Computed values

| Compound | Symmetry | System | Method | Remark | Result | measured |
|---|---|---|---|---|---|---|
| HfLiRbF<sub>6</sub> | No. 149 | - | PBEsol | - | shear modulus (Hill average) 11.89 GPa; Young's modulus (Hill average) 31.02 GPa; elastic constant C11 48.10 GPa; elastic constant C12 21.80 GPa; elastic constant C13 16.53 GPa | - |
| Co<sub>4</sub>LaB | No. 191 | nonmagnetic calculation | r2SCAN | - | density of states within about 0.4 eV of the Fermi level 1.341 states/eV per atom | - |
| Cu<sub>4</sub>AgTa | No. 216 | - | SCAN+rVV10 | - | density of states within about 0.2 eV of the Fermi level 0.215 states/eV per atom | - |
| C16H10ZnN4O2 | P-1 | - | HSE06+D3 | - | longest distance from O to its first shell of neighbours 1.275 Å | - |
| TaCo2Al5 | I4/mmm | - | HISS | - | calculated band gap 0.0 eV | - |
| Nb2RuPt3Si4 | P-4m2 | at 15 GPa | r2SCAN | - | volume 15 Å³ per atom | - |
| In4AlP3Sb2 | Imm2 | at 4 GPa | PET-MAD-S 1.6 (machine-learned potential) | - | volume 26 Å³ per atom | - |
| sulphur (S) | No. 14 | +1% equibiaxial strain in (010) | revM06 | - | calculated band gap 5.0 eV | unstrained S (Fddd): band gap = 2.65 eV (direct) |
| Ga2B2As3Sb | P3m1 | - | r2SCAN | - | volume 19 Å³ per atom | - |
| Zn<sub>2</sub>Cs<sub>2</sub>SbP | No. 187 | - | PBEsol | - | volume 32 Å³ per atom | - |
| rubidium dibromoiodide (RbIBr<sub>2</sub>) | No. 166 | +2.4% [0001] uniaxial strain | HSE06 | - | volume 56 Å³ per atom | - |
| Ni<sub>3</sub>Co<sub>4</sub>Pt | No. 25 | - | EAM (force field) | - | volume 11 Å³ per atom | - |
| Al<sub>3</sub>GaN<sub>4</sub> | No. 215 | - | GLLB-SC | - | mean electron effective mass 0.30 electron masses | - |
| BiZnCu | No. 63 | - | r²SCAN+rVV10 | - | density of states within about 0.2 eV of the Fermi level 0.251 states/eV per atom | - |
| Ir<sub>6</sub>TiZr | No. 225 | [001] axis strained by +1.6%, remaining dimensions unchanged | TM | - | density of states within about 0.2 eV of the Fermi level 0.731 states/eV per atom; energy relative to the unstrained cell 5.021 meV/atom; uniaxial stress, positive in tension 6.982 GPa | - |
| TaLiO<sub>2</sub> | No. 194 | - | PBEsol | - | elastic Debye temperature 538.2 K | - |
| niobium diboride (NbB<sub>2</sub>) | No. 194 | - | HSE06 | - | volume 10 Å³ per atom | - |
| NaTaO3 | Pm-3m | on the lattice of NaUO3 | r2SCAN | doubtful | mean electron effective mass 0.50 electron masses | - |
| Ca2MnO4 | I4/mmm | - | r2SCAN | not the ground state | lattice constant a 3.706 Å; lattice constant c 11.81 Å; density 4.077 g/cm³; mean distance to the nearest neighbour 1.993 Å | a = 3.67, c = 12.08 Å (K2MgF4 type), density = 4.067 g/cm³ (K2NiF4 type, powder, 298 K, from measured lattice constants, X-ray density) |
| Au<sub>5</sub>PtRuFe | No. 25 | - | r2SCAN | - | density 17.05 g/cm³; mean distance to the nearest neighbour 2.756 Å; lattice constant a 3.934 Å; lattice constant b 4.111 Å; lattice constant c 8.052 Å; mean distance from the Ru site to its 12 nearest neighbours 2.810 Å | - |
| Al<sub>2</sub>In<sub>2</sub>ScAs<sub>5</sub> | No. 160 | - | N12 | doubtful: it includes the strain energy of another functional's geometry | formation energy -0.3 eV per atom | - |
| Mn2FeGa | F-43m | - | PBEsol+DMFT | - | largest lasting moment of a d shell in the paramagnet 2.456 μB; largest instantaneous moment of a d shell 2.895 μB | - |
| BaLa2Hg4 | Immm | - | r²SCAN+SOC | - | density of states within about 0.2 eV of the Fermi level 0.870 states/eV per atom | - |
| AuCrTe<sub>4</sub> | No. 10 | - | HSE06 | - | calculated band gap 0.0 eV | - |
| Ca<sub>3</sub>GeO<sub>5</sub> | No. 215 | -1% equibiaxial strain in (001) | PBEsol | - | energy relative to the unstrained cell 0.899 meV/atom; mean in-plane stress, positive in tension -0.908 GPa | - |
| AgEuTeF | No. 129 | - | PBEsol | - | bulk modulus 58 GPa | - |
| Ag2MgZrSeS3 | Pm | - | HSEsol | - | calculated band gap 1.7 eV | - |
| BWO (Bi<sub>2</sub>WO<sub>6</sub>) | No. 41 | -1.5% equibiaxial strain in (001) | HSE06 | - | volume 14 Å³ per atom | unstrained Bi2WO6 (Pca21): volume = 13.55 Å³/atom (diffraction) |
| C2I4O2Pt2 | C2/c | at 2 GPa | rVV10 | - | calculated band gap 1.3 eV | - |
| ZrNbB<sub>2</sub> | No. 38 | - | PBEsol | - | density of states within about 0.2 eV of the Fermi level 0.391 states/eV per atom; mean Fermi velocity 4.665 10⁵ m/s | - |
| RbPbAs | P63mc | - | PBEsol | - | bulk modulus 23 GPa | - |
| Ga<sub>3</sub>AlAu<sub>4</sub>Zr<sub>4</sub> | No. 215 | +2% [001] uniaxial strain | LDA+SOC | - | volume 20 Å³ per atom | - |